formula & space group & case & experiment & theory & result \\
\hline
GaIn$_{2}$Sr$_{4}$ & R-3m & - & - & DFT-PBEsol & B$_{0}$ 25 GPa \\
Br$_{2}$CdO$_{2}$Sn$_{2}$ & C2/m & two-dimensional (2D) nanosheet, 2 layers & - & rVV10 & theoretical energy gap 2.02 eV \\
Ga$_{5}$P$_{4}$Sb (0 1 0) surface & Cm & 3.9 Å film & - & DFT-HSE06 & ionization potential 5.83 eV \\
BaSe$_{4}$Sn$_{2}$Sr & P2/m & Bi substituting for Sn (site 1 of 2), 1 in 8 & - & DFT-PBEsol & substitution energy E$_{sub}$ 0.98 eV \\
InSe$_{3}$Y (1 0 0) surface & P2$_{1}$/m & 13.9 Å film & - & DFT-r2SCAN & electron affinity (EA) 3.80 eV \\
MgAuZn2 & I4/mmm & (100) surface, 10.1 Å film & - & vdW-DF2 & density of states N(E) averaged over approximately E$_{F}$ ± 0.2 eV 0.360 states/eV per atom \\
Ga$_{5}$RuY & P4/mmm & Co substituting for Ru, 1 in 4 & - & r2SCAN-L & density of states N(E) averaged over approximately E$_{F}$ ± 0.4 eV 0.328 states/eV per atom \\
TiAg2Cu3Al4 & Cm & neutral B interstitial, 30-atom cell & - & WC & density of states N(E) averaged over approximately E$_{F}$ ± 0.4 eV 0.465 states/eV per atom \\
GeTaTi$_{2}$ & P4/mmm & - & - & PBEsol+DMFT & theoretical energy gap 0.00 eV \\
CuLaO$_{3}$ & Imma & Pd substituting for Cu, 1 in 8 & - & DFT-r2SCAN & substitution energy E$_{sub}$ 0.35 eV \\
delafossite AgInO$_{2}$ & - & Fe substituting for In, 25% Fe & undoped AgInO2 (R-3m): band gap = 2.0 eV & DFT-HSE06 & theoretical largest eigenvalue gap in the neighborhood of the Fermi level 1.841 eV; theoretical energy gap between occupied and unoccupied states 1.841 eV; total spin moment m$_{s}$ of the cell 5 μ_B; largest local spin magnetic moment μ$_{spin}$ 4.238 μ_B \\
Ca$_{2}$CuGa$_{4}$Pt$_{3}$ & P-4m2 & La substituting for Ca, 1 in 8 & - & r2SCAN+SOC & density of states N(E) averaged over approximately E$_{F}$ ± 0.4 eV 0.464 states/eV per atom \\
BrCl$_{2}$CsPb & Cmmm & Au substituting for Pb, 1 in 6 & undoped BrCl2CsPb (alloy, Pnma): band gap = 2.88 eV & DFT-HSE06 & theoretical largest eigenvalue gap in the neighborhood of the Fermi level 2.281 eV; theoretical energy gap between occupied and unoccupied states 0.000 eV \\
Lu$_{4}$O$_{4}$Te$_{3}$ & C2/m & - & - & DFT-HSE06 & 193 nm refractive index 2.256; extinction coefficient at 193 nm 1.631 \\
CoSc$_{5}$ (1 0 0) surface & C2/m & 20.3 Å film & - & r2SCAN+rVV10 & E$_{surf}$ 1.30 J/m² \\
CoRh (1 1 0) surface & P4mm & 5.5 Å film & - & DFT-PBEsol & density of states N(E) averaged over approximately E$_{F}$ ± 0.2 eV 1.780 states/eV per atom; spin polarization near the Fermi level -26.77 %; largest local spin magnetic moment μ$_{spin}$ 1.905 μ_B \\